Mo2VCsO8 [P-3]
functional: r2SCAN
computed largest Eg near the Fermi energy: 2.142 eV

Al7As4Sb3 [Imm2]
functional: HISS
computed largest Eg near the Fermi energy: 1.631 eV
computed energy gap between occupied and unoccupied states: 1.631 eV
experiment: Al7As4Sb3 (alloy, F-43m): band gap = 1.64 eV (film, photocurrent spectrum)

ordered In0.25Al0.75P [Pm], Zn_Al (site 2 of 3), 1 in 12
functional: vdW-DF2
computed largest Eg near the Fermi energy: 1.625 eV
computed energy gap between occupied and unoccupied states: 0.000 eV

FeCuBr2I2 [P1], Te_I (site 1 of 2), 1 in 8
functional: B3LYP
computed largest Eg near the Fermi energy: 1.677 eV
computed energy gap between occupied and unoccupied states: 1.677 eV
total spin moment ms of the cell: 1 Bohr magnetons
maximum local spin moment: 3.820 Bohr magnetons